1. LaRuSi3 (I4mm): DFT (r2SCAN) shear elastic modulus 66 GPa, Young's modulus of elasticity 167 GPa
2. antiperovskite Ti₃AlN: DFT (r2SCAN) shear elastic modulus 30 GPa, Young's modulus of elasticity 85 GPa
3. orthorhombic CuMnVO₄ (Cmcm, orthorhombic): r²SCAN+U+rVV10 shear elastic modulus 44 GPa, Young's modulus of elasticity 118 GPa
4. cubic Ca₃Pd₂₀Ge₆ (Fm-3m, cubic): DFT (r2SCAN) shear elastic modulus 35 GPa, Young's modulus of elasticity 97 GPa
5. rhombohedral Sr₃Sc₄O₉ (R3, rhombohedral): DFT (r2SCAN) shear elastic modulus 63 GPa, Young's modulus of elasticity 163 GPa
6. C15 ScAl2 (Fd-3m): DFT (r2SCAN) shear elastic modulus 80 GPa, Young's modulus of elasticity 187 GPa
7. rhombohedral SiAsSe₃ (R-3, rhombohedral): r²SCAN+rVV10 shear elastic modulus 10 GPa, Young's modulus of elasticity 26 GPa
8. β-Ga2Se3 (Cc): DFT (r2SCAN) shear elastic modulus 23.2 GPa, Young's modulus of elasticity 57 GPa; vs measured: Ga2Se3 (F-43m): Young's modulus 60.5 GPa (Berkovich nanoindentation)
9. trigonal CaMg₂Sb₂ (P-3m1, trigonal): DFT (r2SCAN) shear elastic modulus 30 GPa, Young's modulus of elasticity 72 GPa
10. hexagonal WFe₂ (P6₃/mmc, hexagonal): DFT (r2SCAN) shear elastic modulus 120 GPa, Young's modulus of elasticity 306 GPa
11. tetragonal ScNi₂Si₂ (I4/mmm, tetragonal): DFT (r2SCAN) shear elastic modulus 67.9 GPa, Young's modulus of elasticity 178 GPa
12. orthorhombic La₃Zn₂Ge₂ (Immm, orthorhombic), non-spin-polarized: DFT (r2SCAN) shear elastic modulus 33.9 GPa, Young's modulus of elasticity 86 GPa
13. orthorhombic Ba₃PdSb₂ (Pnma, orthorhombic): DFT (r2SCAN) shear elastic modulus 17.2 GPa, Young's modulus of elasticity 43.7 GPa
14. triclinic disodium tetratellurite (Na₂Te₄O₉) (P-1, triclinic): DFT (r2SCAN) shear elastic modulus 18 GPa, Young's modulus of elasticity 44 GPa
15. Sc6Ni2Ru (I4/mcm): DFT (r2SCAN) shear elastic modulus 21 GPa, Young's modulus of elasticity 58 GPa
16. Ag2MgGeS4 (Pmn21): r²SCAN+rVV10 shear elastic modulus 15 GPa, Young's modulus of elasticity 43 GPa
17. orthorhombic Li₄ZnN₂ (Immm, orthorhombic): DFT (r2SCAN) shear elastic modulus 25 GPa, Young's modulus of elasticity 64 GPa
18. tetragonal Ta₂Mn (I4/mmm, tetragonal): DFT (r2SCAN) shear elastic modulus 111 GPa, Young's modulus of elasticity 287 GPa
19. cubic GaCr₅Se₈ (F-43m, cubic): DFT (r2SCAN) shear elastic modulus 32 GPa, Young's modulus of elasticity 84 GPa
20. orthorhombic ErCoB (Pnma, orthorhombic): DFT (r2SCAN) shear elastic modulus 53 GPa, Young's modulus of elasticity 137 GPa
21. ThAl3 (P63/mmc): DFT (r2SCAN) shear elastic modulus 46 GPa, Young's modulus of elasticity 118 GPa
22. cubic Mn₂VAl (Fm-3m, cubic): DFT (r2SCAN) shear elastic modulus 82 GPa, Young's modulus of elasticity 195 GPa
23. orthorhombic Ca₂PdSi (Amm2, orthorhombic): DFT (r2SCAN) shear elastic modulus 17 GPa, Young's modulus of elasticity 46 GPa
24. monoclinic BaV₄O₉ (P2/c, monoclinic): r²SCAN+U shear elastic modulus 52.5 GPa, Young's modulus of elasticity 132 GPa